Computed values

Formula  Space group  Case  Functional  Volume [Å³ per atom]  measured
Zn5S2Se2Te  R3m  +3% biaxial strain in the (10-10) plane  HSE12+SOC  24  -
blue gold (AuIn2)  -  +1.5% uniaxial strain along [110]  DFT (r2SCAN)  24  unstrained AuIn2 (Fm-3m): volume = 22.91 Å³/atom (diffraction)
C15 Co2Zr  Fd-3m  -0.8% uniaxial strain along [001]  EAM (force field)  14  unstrained Co2Zr (Fd-3m): volume = 13.89 Å³/atom (diffraction)
F6GaIn2Na  R-3m  -  DFT (r2SCAN)  15  -
AgScSiSn  Pmmm  -  DFT (r2SCAN)  19  -
As2BaGeO8  C2/m  -1% biaxial strain in the (001) plane  DFT-PBEsol  14  -
ordered In0.5Al0.5N  P3m1  +1% uniaxial strain along [0001]  PET-MAD-S 1.6 (machine-learned potential)  13  -
BaZrN2  P4/nmm  -  optB88-vdW  18  -